When the (110) surface of InP (indium phosphide) (8.3-Å-thick slab) is calculated with HSE06@PBE, the electron affinity is 3.68 eV. In experiments on it, the electron affinity is 4.4 eV ((110) face, derived from the photoelectric threshold). We ran r2SCAN+D3(BJ)-ATM on an ultrathin sheet of TiS3 (titanium trisulfide) and found that its electron affinity is 5.04 eV. We ran PBEsol on the (11-20) ordered In0.5Al0.5P surface [P3m1, trigonal] (6.0-Å-thick slab) and found that its electron affinity is 4.51 eV. When the (110) surface of GaP (gallium phosphide) (5.8-Å-thick slab) is calculated with HSE06@PBE, the electron affinity is 4.72 eV. Experimentally, it has an electron affinity of 3.74 eV ((110) face, photoemission ionisation energy less the band gap). When an ultrathin sheet of BN (boron nitride) is calculated with SCAN, the electron affinity is 0.83 eV. We ran PBEsol on the (0001) surface of beta-Sn3N4 [P63/m] (6.9 Å film) and found that its electron affinity is 5.62 eV. When the (101) surface of Bi2O2Se [I4/mmm] (11.1 Å film) is calculated with HSE06+D3(BJ), the electron affinity is 2.96 eV. We ran r2SCAN+rVV10 on the (11-20) surface of CaFCl [P63/mmc] (3.9 Å film) and found that its electron affinity is 2.21 eV. We ran PBEsol on the (11-20) ordered Sc0.5Al0.5N surface [R-3m, rhombohedral] (4.5-Å-thick slab) and found that its electron affinity is 3.47 eV. We ran HSE06 on the (100) surface of AlNbO4 [P21] (9.7 Å film) and found that its electron affinity is 4.61 eV. When the (001) alpha-cristobalite silica surface (8.5-Å-thick slab) is calculated with r2SCAN+rVV10, the electron affinity is 3.90 eV. Experiment gives SiO2 (phase not stated) an electron affinity of 0.9 eV. When the (100) monoclinic gallium(III) oxide surface (6.0-Å-thick slab) is calculated with PW91, the electron affinity is 4.84 eV. Experiment gives it an electron affinity of 4 eV (single crystal, (100) face, photoemission spectroscopy). We ran HSE06@PBE on the (010) surface of Ta2O5 (tantala) [Cmmm, orthorhombic] (13.1-Å-thick slab) and found that its electron affinity is 4.08 eV. Measurements on Ta2O5 (phase not stated) find an electron affinity of 3.2 eV. When the (100) surface of SiGe [Pmna] (6.0 Å film, hydrogen-capped) is calculated with HSE06@PBE, the electron affinity is 3.06 eV. We ran RPBE+D3 on the (10-10) surface of AgCl (silver chloride) [P63mc, hexagonal] (14.5-Å-thick slab) and found that its electron affinity is 4.71 eV. When AgCl (Fm-3m) is measured, the electron affinity is 3 eV. When the (11-20) surface of ZnGeN2 (zinc germanium nitride) [R3m, rhombohedral] (8.1-Å-thick slab) is calculated with LDA, the electron affinity is 5.37 eV. We ran PBE+D3(BJ) on a sheet of SnGeS4 [I41/a] (2 layers) and found that its electron affinity is 4.65 eV. When the (001) surface of MgGeO3 (magnesium metagermanate) [C2/m, monoclinic] (5.9-Å-thick slab) is calculated with LDA, the electron affinity is 4.87 eV. We ran LDA on the (10-10) wurtzite indium arsenide surface [P63mc, hexagonal] (7.4-Å-thick slab) and found that its electron affinity is 4.22 eV. Experimentally, InAs (zincblende, F-43m) has an electron affinity of 4.92 eV (298 K). We ran r²SCAN on a sheet of rucklidgeite (PbBi2Te4) [R-3m] (1 layer) and found that its electron affinity is 4.27 eV. When an ultrathin sheet of SnSSe [Cm, monoclinic] (1L) is calculated with PBEsol+D3(BJ) (remark: doubtful), the electron affinity is 5.19 eV. We ran PBE on a neutral S antisite on the Ga site in a sheet of GaS (gallium(II) sulfide) (supercell of 36 atoms) (remark: doubtful) and found that its electron affinity is 5.92 eV. We ran PBE on the (10-11) corundum-type indium(III) oxide surface (6.9-Å-thick slab) and found that its electron affinity is 6.22 eV. Measurements on In2O3 (Ia-3) find an electron affinity of 4.5 eV. When the (11-20) ordered Ga0.5Al0.5P surface [R3m, rhombohedral] (7.8-Å-thick slab) is calculated with PBE, the electron affinity is 4.22 eV. We ran PBEsol on the (110) rock salt cesium fluoride surface [Fm-3m, cubic] (8.5-Å-thick slab) and found that its electron affinity is 0.76 eV. When the (001) pyrite-type osmium disulfide surface (11.3-Å-thick slab) is calculated with LDA, the electron affinity is 4.88 eV. We ran HSEsol on the (11-20) ordered In0.5Ga0.5Sb surface [P3m1, trigonal] (6.7-Å-thick slab) and found that its electron affinity is 4.35 eV. When an ultrathin sheet of As2Sb2SeTe5 [Pm, monoclinic] (1L) is calculated with PBEsol+D3(BJ) (remark: doubtful), the electron affinity is 4.05 eV. We ran PBEsol on the (11-20) ordered PbS0.8Se0.2 surface [R-3m, rhombohedral] (8.4-Å-thick slab) and found that its electron affinity is 3.43 eV. We ran HSE06@PBE on the (010) surface of InI [Cmcm] (18.6 Å film) and found that its electron affinity is 3.05 eV. We ran PBEsol on a Si atom occupying a B lattice site in a sheet of BAs (boron arsenide) (substituted fraction x = 1/16) and found that its electron affinity is 4.62 eV. We ran RPBE on the (11-20) surface of Zn5S3Se2 [R3m] (3.9 Å film) and found that its electron affinity is 2.71 eV.